Calculated properties

Calculations on rock-salt ZrC [Fm-3m] with rev-vdW-DF2 yield a bulk modulus of 235 GPa. In the lab, it shows a bulk modulus of 214.2 GPa (NaCl type (B1), 298 K, porous sample, density 6.118 g/cm3).
With RPA@r²SCAN, we obtain for cubic ZrS2 [Fm-3m, No. 225] an enthalpy of formation of -1.55 eV atom⁻¹. In experiments on ZrS2 (P-3m1), the formation enthalpy is -135.3 kcal/mol (298 K).
Calculations on Ti2GaC MAX phase [P63/mmc] with PBEsol yield an enthalpy of formation of -0.83 eV atom⁻¹.
With PBEsol, we obtain for orthorhombic Mg2Zn2S2SeTe [Pmm2, No. 25] (superlattice period 1 + 1) a cell volume per atom of 23.8 Å^3/atom.
With PBEsol, we obtain for cubic HfFeIrAl [F-43m, No. 216] a cell volume per atom of 14.3 Å^3/atom.
Calculations on cubic Pd3In [Pm-3m, No. 221] with PBEsol yield an enthalpy of formation of -0.44 eV atom⁻¹. In experiments on Pd3In (I4/mmm), the formation enthalpy is -212.6 kJ/mol, or -0.5509 eV/atom (powder, 320 K, liquid-tin solution calorimetry).
With PET-OMat-S (machine-learned potential), we obtain for Ta4InGa [C2/m] a cell volume per atom of 18.3 Å^3/atom.
Calculations on orthorhombic Ba2Ag4Zn2SiGe [Pmn21, No. 31] (superlattice period 2 + 2) with PET-OMat-S (machine-learned potential) (remark: doubtful: it relaxed to a cell whose proportions differ from the given one's by over 8%) yield an isotropic shear modulus μ (Hill approximation) of 14.96 GPa, a VRH Young's modulus of 40.86 GPa, a Poisson's ratio (Hill) of 0.366, a vL (polycrystal) of 3.280 km/s, an aggregate shear-wave velocity VS of 1.509 km/s and a Debye temperature from elastic wave velocities of 176.2 K.
With HSE06, we obtain for orthorhombic ordered GeAs0.5P0.5 [Amm2, No. 38] (superlattice period 1 + 1) a theoretical energy gap of 0.00 eV.
Calculations on Ir2CoNi [I-4m2] with PBEsol yield an enthalpy of formation of 0.00 eV atom⁻¹.
With r²SCAN+SOC, we obtain for HfTaW2Si2 [Fmm2] a DOS within ~0.4 eV of EF of 0.599 states/eV per atom.
Calculations on a two-dimensional crystal of Pb2Bi2S5 (180°-twisted bilayer with S directly above non-interfacial S) with rev-vdW-DF2 yield an electron affinity (EA) of 5.49 eV.
With PET-MAD-S 1.6 (machine-learned potential), we obtain for monoclinic HfSnPb [C2/m, No. 12] (superlattice period 2 + 2) an isotropic shear modulus μ (Hill approximation) of 24.61 GPa, a VRH Young's modulus of 66.71 GPa, a Poisson's ratio (Hill) of 0.355, a vL (polycrystal) of 3.064 km/s, an aggregate shear-wave velocity VS of 1.451 km/s and a Debye temperature from elastic wave velocities of 168.8 K.
Calculations on orthorhombic LaCoInGaBi [Pmm2, No. 25] (superlattice period 2 + 2) with PBEsol yield an enthalpy of formation of -0.40 eV atom⁻¹.
Calculations on orthorhombic ordered Rb0.5K0.5O [Aem2, No. 39] (superlattice period 1 + 1) with SevenNet-0 (machine-learned potential) yield an isotropic shear modulus μ (Hill approximation) of 15.31 GPa, a VRH Young's modulus of 39.64 GPa, a highest Γ-point phonon frequency of the simulation cell of 798.2 1/cm, a Poisson's ratio (Hill) of 0.294, a vL (polycrystal) of 4.154 km/s and an aggregate shear-wave velocity VS of 2.243 km/s.
With r2SCAN, we obtain for BaPb2 [P-3m1] an enthalpy of formation of -0.66 eV atom⁻¹.
With AM05, we obtain for AlB2-type TiB2 an enthalpy of formation of -1.13 eV atom⁻¹. As measured, it has a formation enthalpy of -72 kcal/mol (298 K).
With PBEsol, we obtain for tetragonal Zn2Cd2S2SeTe [P-4, No. 81] (superlattice period 2 + 2) a cell volume per atom of 24.8 Å^3/atom.
With r2SCAN, we obtain for monoclinic RhSiS [P21/c, No. 14] a crystallographic density Dx of 5.795 g cm⁻³, an avg. NN distance rNN of 2.298 Å, an a of 5.786 Å, a unit cell dimension b of 5.865 Å, a lattice parameter c of 5.849 Å and a conventional unit cell angle β of 109.7 °.
Calculations on monoclinic HfLi2Ag2Hg [Cm, No. 8] with PET-MAD-S 1.6 (machine-learned potential) (remark: doubtful: it relaxed to a cell whose proportions differ from the given one's by over 8%) yield an enthalpy of formation of -0.03 eV atom⁻¹.
Calculations on post-perovskite MgGeO3 [Cmcm] with PBEsol yield a cell volume per atom of 9.2 Å^3/atom. Experimentally, MgGeO3 (C2/c) has a volume of 10.88 Å³/atom (293 K, diffraction).
Calculations on trigonal ordered Zn0.5Cd0.5Se [P3m1, No. 156] (superlattice period 3 + 3) with HSE06 yield a theoretical energy gap of 1.64 eV. As measured, Zn0.5Cd0.5Se (alloy, F-43m) has a band gap of 2.1 eV (experimental value quoted from Adachi's 2009 compilation).
Calculations on tetragonal FeRhPt [I4mm, No. 107] with r2SCAN (remark: not the ground state) yield a DOS within ~0.4 eV of EF of 0.798 states/eV per atom, a spin polarization near the Fermi level of -10.20 % and a largest local magnetic moment (spin contribution) of 3.336 Bohr magnetons.
With PBEsol+DMFT, we obtain for Ni6SnSb [P-3m1] (2 + 2 superlattice) a maximum dynamically screened moment of a d shell in the paramagnetic state of 0.088 Bohr magnetons, an instantaneous d-shell moment (maximum over sites) of 0.982 Bohr magnetons and a quasiparticle mass enhancement factor m*/mb of 1.500.